Crystal; Space group; observed; Method; Volume per atom [Å^3/atom]
alpha-quartz BeF2; P3121; volume = 11.21 Å³/atom (100 K, diffraction); r2SCAN0; 10.8
Sc2SeS; P63/mmc; -; r2SCAN; 18.9
CaTm2O4; Pnma; -; r2SCAN; 13.2
BiSbSeBr; R-3m; -; r2SCAN+rVV10; 31.9
DyZr2; Cmcm; -; r2SCAN; 25.8
ZnInON; Pmc21; -; r2SCAN; 13.7
Sr2DyMoO6; P21/c; -; r2SCAN+rVV10; 13.8
Li2Cd5; C2/c; -; r2SCAN; 19.5
CNI; R3m; -; HSE06+D3; 25.1
Ba4Bi3O11; Amm2; -; r2SCAN; 18.3
HoPt2; Fd-3m; volume = 18.23 Å³/atom (diffraction); r2SCAN; 18.4
Cu2MoO5; C2/m; -; HSE06; 13.8